Calculated properties

r2SCAN+U+rVV10 run on CoSn2O2F3 (Pc) finished: net magnetic moment = 0.00 μB/atom
r2SCAN meta-GGA run on CaFeAlGe₂ (P3m1, #156) finished: net magnetic moment = 0.00 μB/atom
r2SCAN meta-GGA run on (111̄)-oriented La₂TiVO₆ surface (C2/m, #12) (remark: perhaps lowered by a distortion) finished: surface energy = 1.38 J/m2
r2SCAN meta-GGA run on ZnGeF4 (Cc) finished: formation energy = -2.32 eV/atom
r2SCAN+rVV10 run on Ag2ScCl7 (P-1) finished: largest atomic moment = 0.40 μB, magnetisation = 0.00 T
r2SCAN+rVV10 run on (331)-oriented Heusler Ba₂HgSn surface (remark: perhaps lowered by a distortion) finished: surface energy = 0.62 J/m2
the learned potential PET-MAD, at its own relaxed structure and not DFT's run on yttrium sesquioxide (Fddd, #70) finished: volume in a learned potential, at its own relaxed structure = 16.29 Å³ per atom, formation energy in a learned potential, at its own relaxed structures = -3.678 eV per atom, energy above rivals in a learned potential, at its own relaxed structures = 216 meV per atom; vs measured: Y2O3 (C): formation enthalpy = -1905.3 kJ/mol (298 K); Y2O3 (Ia-3): volume = 14.90 Å³/atom (295 K, diffraction)
r2SCAN+U run on CuCrTiO₄ (C2/m, #12) finished: density = 4.51 g/cm³, energy above competing phases = 57 meV/atom
r2SCAN meta-GGA run on K₁₄(Se₃)(PO₄)₄ (P1, #1) finished: volume = 18.7 Å³/atom
r2SCAN+rVV10 run on Ba2As (I4/mmm) finished: net magnetic moment = 0.00 μB/atom
r2SCAN meta-GGA run on PdInF₅ (C2, #5) finished: calculated band gap = 1.51 eV
r2SCAN meta-GGA run on CrGe₂ (P4/mmm, #123) finished: net magnetic moment = 0.00 μB/atom
r2SCAN+rVV10 run on Pd2HgPb (Fm-3m), (111) surface finished: surface energy = 1.07 J/m2
r2SCAN meta-GGA run on Mn5Ge (Cmmm) finished: volume = 13.9 Å³/atom
r2SCAN+rVV10 run on Cs10CrAs14O4I2 (P1), (001) surface, no spin finished: surface energy = 0.16 J/m2
r2SCAN+rVV10 run on GdBi₃O₆ (R3̄m, #166) finished: formation energy = -1.79 eV/atom
r2SCAN+rVV10 run on dibismuth triselenide (Fddd, #70) finished: net magnetic moment = 0.00 μB/atom
HSE06 fit to orders, Monte Carlo run on SrMn₂As₂ (I4/mmm, #139) (remark: classical, and 983 K with the quantum factor) finished: Néel temperature by the fit to orders in HSE06 = 687 K; vs measured: SrMn2As2 (P-3m1): Néel temperature = 120 K (by heat capacity, on a single crystal)
r2SCAN+U+rVV10 run on Fe₁₂O₁₅(OH)₆·H₂O (C2, #5) finished: calculated least direct gap = 2.41 eV
r2SCAN meta-GGA run on Cu₃Ga (I4/mmm, #139), spin polarisation off finished: formation energy = -0.10 eV/atom
r2SCAN+rVV10 run on Y₂Te₂S (Fddd, #70) finished: net magnetic moment = 0.00 μB/atom
r2SCAN+rVV10 run on Ag₂FeGaTe₄ (P4̄m2, #115) finished: shear modulus = 12 GPa, Young's modulus = 35 GPa
r2SCAN+rVV10 run on K3As (P63/mmc) finished: formation energy = -0.47 eV/atom; vs measured: formation enthalpy = -186.2 kJ/mol (298 K)
r2SCAN meta-GGA run on Ca3ZnO (Pm-3m) finished: formation energy = -1.33 eV/atom